formula	symmetry	method	volume [Å^3/atom]	measured
Ni3Se5O	R3	r²SCAN+rVV10	16.8	-
MoO3	P63	SG4	12.2	MoO3 (Pnma): volume = 12.69 Å³/atom (diffraction)